DFT results

crystal; symmetry; system; experiment; method; remark; result
ordered Cs0.5Rb0.5SrBi; P4mm, tetragonal; -; -; r2SCAN meta-GGA; -; CBM effective mass 0.19 mₑ
ordered In0.8Al0.2P0.6As0.4; R3m, rhombohedral; -; -; DFT (PBEsol); -; "lowest zone-center optical phonon frequency (negative if imaginary) 33.34 1/cm; average κ_L at 300 K 16.84 W m⁻¹ K⁻¹; lattice thermal conductivity perpendicular to the c axis at 300 K 18.46 W m⁻¹ K⁻¹; κ_L,c(300 K) 13.58 W m⁻¹ K⁻¹; average κ_L at 300 K (isotopically pure) 16.87 W m⁻¹ K⁻¹"
FeCo3Mn4; Im-3m, cubic; -; -; PET-OMat-S (machine-learned potential); without LO-TO splitting; highest-frequency Γ mode without LO–TO splitting 301 1/cm
TaSbAs; P1; -; -; DFT (PBEsol); -; ΔE_mix vs. C2/m TaAs2 and C2/m TaSb2 36.23 meV/atom
ordered Hf0.25Zr0.75O2; P1, triclinic; -; -; r2SCAN+D3(BJ)-ATM; -; calculated bandgap 4.43 eV
chalcopyrite AgInTe2; -; at 1 GPa; AgInTe2 (I-42d) at ambient pressure: highest zone-centre phonon = 168 cm⁻¹ (far-infrared reflectivity); r2SCAN meta-GGA; without LO-TO splitting; highest-frequency Γ mode without LO–TO splitting 170 1/cm
Hf2Zr3VN6; P-62m, hexagonal; -; -; TM; -; ΔH_f -1.69 eV/atom
SrAgI5Br; P1, triclinic; -; -; DFT (PBEsol); -; "cell parameter a 4.881 Å; lattice constant b 8.043 Å; c 8.316 Å; theoretical density 4.676 g/cm^3; avg. NN distance r_NN 2.808 Å"
chalcopyrite CuBS2; -; +2.25% biaxial strain in the (100) plane; CuBS2 (I-42d): optical gap = 3.61 eV (at an unstated temperature, by diffuse reflectance, on a powder); r2SCAN meta-GGA; -; calculated minimum direct band gap 2.102 eV
Ca6SnSe2S6; Fm-3m; -; -; HSE06 hybrid DFT; -; volume 25.3 Å^3/atom
BaPtSn3; I4mm, tetragonal; -; -; DFT (PBEsol); -; "density of states within about 0.2 eV of the Fermi energy 0.337 states/eV per atom; direction-averaged ω_p 4.227 eV; bare in-plane plasma frequency ω_p,ab 4.470 eV; bare c-axis plasma frequency ω_p,c 3.692 eV; orientation-averaged ρλ product 21.03 10⁻¹⁶ Ω m²; ρλ perpendicular to the c-axis 19.30 10⁻¹⁶ Ω m²"
In2Ga3P2As3; Imm2; -; -; r2SCAN meta-GGA; without LO-TO splitting; highest-frequency Γ mode without LO–TO splitting 349 1/cm
CaZrCl6; Fm-3m; -; -; HSE06 hybrid DFT; -; volume 35.3 Å^3/atom
GeC; P-6m2, hexagonal; -2% biaxial strain in the (0001) plane; -; TM; -; volume 11.6 Å^3/atom
NbCoPtSi2; I-4m2, tetragonal; -; -; r2SCAN meta-GGA; -; lowest zone-center optical phonon frequency (negative if imaginary) 94.18 1/cm
ordered GaAs0.5Sb0.5; Cm, monoclinic; +3% uniaxial strain along [100]; -; PET-OMat-S (machine-learned potential); -; volume 27.3 Å^3/atom
Cd3Pt4Al; I4/mmm, tetragonal; -; -; HSE06 hybrid DFT; without LO-TO splitting; highest-frequency Γ mode without LO–TO splitting 247 1/cm
CaCd3F8; Pm-3m, cubic; -; -; PET-OMAD-S (machine-learned potential); -; volume 13.1 Å^3/atom
MgInGa4Se8; F-43m, cubic; -; -; MS-PBEl; -; ΔH_f -0.49 eV/atom
ordered Ga0.5Al0.5BN2; Pm, monoclinic; -; -; r2SCAN meta-GGA; doubtful; CBM effective mass 0.77 mₑ
ordered Mg0.5Zn0.5SnAs2; I-4, tetragonal; -; -; r2SCAN+SOC; -; ΔH_f -0.33 eV/atom
GaAl2P2N; Imm2, orthorhombic; -; -; DFT (PBEsol); -; K_0 107 GPa
HfV2C2; R-3m, rhombohedral; -; -; AM05; -; volume 11.3 Å^3/atom
K3NbSeTe3; R3m, rhombohedral; -; -; HSE06 hybrid DFT; -; calculated bandgap 1.73 eV
ordered Ge0.375Sn0.625; R3m, rhombohedral; -; -; DFT (PBEsol); -; volume 30.4 Å^3/atom
HgGaAlTeS2Se; P1, triclinic; -; -; optB86b-vdW; -; CBM effective mass 0.16 mₑ
MgSn5; P-62m, hexagonal; +1.5% uniaxial strain along [0001]; -; optB88-vdW; -; "density of states within about 0.2 eV of the Fermi energy 0.536 states/eV per atom; uniaxial stress (tension positive) 0.698 GPa"
HgHfF6; R-3, rhombohedral; -; -; SevenNet-0+D3(BJ) (machine-learned potential); doubtful: it relaxed to a cell whose proportions differ from the given one's by over 8%; volume 16.3 Å^3/atom
MgCu2SnSe3Te; Cm, monoclinic; -; -; sX-LDA; -; calculated bandgap 1.02 eV
EuInAlGe2; P3m1, trigonal; -; -; DFT (PBEsol); -; "spin polarization ratio near the Fermi energy 80.16 %; maximum local spin moment 6.756 Bohr magnetons"
Ca2CdO3; P-3m1, trigonal; -; -; HSE06 hybrid DFT; -; calculated minimum direct band gap 3.971 eV
Hg4Se3S; Amm2; -; -; r2SCAN meta-GGA; -; "theoretical density 7.377 g/cm^3; avg. NN distance r_NN 2.605 Å; cell parameter a 4.339 Å; lattice constant b 10.63 Å; c 10.45 Å; average distance from S to its 4 nearest neighbors 2.595 Å"